DFT results

According to rSCAN, a thin film exposing the (11-20) face of ordered In0.5Ga0.5N (thickness: approx. 8 Å, indexing: ordered cell, substitution: Al for outermost In) has a calculated E_g^dir of 1.355 eV.
According to PBE+D3(BJ), ε-InSe (P-6m2) has a calculated E_g^dir of 0.318 eV. As measured, it has a band gap of 1.31 eV (4 K, near-band-edge photoluminescence peak).
According to PBEsol+D3(BJ), cubic strontium fluoride(111) (Fm-3m, #225) (slab thickness = 13.3 Å) has a calculated E_g^dir of 6.947 eV.
According to MS2, NaScSTe (R3m) has a calculated E_g^dir of 1.577 eV.
At the HSE06 hybrid DFT level, SnPbSSe(11-20) (R3m, #160) (slab thickness = 8.5 Å) shows a calculated E_g^dir of 1.733 eV.
According to DFT-LDA, a thin film exposing the (111) face of cesium hexachlorogermanate (Cs2GeCl6) (roughly 11 Å in thickness, outermost Cs sites occupied by Ag) has a calculated E_g^dir of 1.385 eV.
At the HSE06 hybrid DFT level, the (11-20) surface of Cd2ZnTe3 (P3m1) (4.5 Å film) shows a calculated E_g^dir of 2.893 eV.
According to HSE06@PBE, Sn2HfS6 (C2/m, #12) has a calculated E_g^dir of 1.789 eV.
At the DFT (PBEsol) level, delafossite silver aluminate(11-20) (R-3m, #166) (slab thickness = 4.4 Å) shows a calculated E_g^dir of 1.407 eV.
According to HSE06@PBE, ZrSeS2 (Pm, #6) has a calculated E_g^dir of 1.862 eV.
According to DFT-LDA, ordered GaP0.5As0.5(11-20) (P3m1, #156) (slab thickness = 7.8 Å) has a calculated E_g^dir of 1.741 eV. Measurements on GaP0.5As0.5 (alloy, F-43m) find a smallest direct gap of 2.04 eV (polycrystal, 1e+17 carriers per cm³, 300 K, electroreflectance).
At the r2SCAN meta-GGA level, hexagonal lanthanum oxysulfide (P-3m1, #164) shows a calculated E_g^dir of 3.599 eV.
According to HSE06 hybrid DFT, Zn2Cd2MgTe5(11-20) (R3m, #160) (slab thickness = 8.9 Å) has a calculated E_g^dir of 2.554 eV.
At the HSE06@PBE level, ordered Si0.25Ge0.75 (R3m, #160) shows a calculated E_g^dir of 0.750 eV.
According to HSE06@PBE, LiInBr2I2 (P2/m) has a calculated E_g^dir of 2.549 eV.
At the DFT-LDA level, the (100) surface of lanthanum aluminate (LaAlO3) (I4/mcm, #140) (slab thickness = 10.8 Å) shows a calculated E_g^dir of 3.490 eV. As measured, bulk LaAlO3 (R-3c) has a band gap of 5.6 eV (single crystal, optical measurement).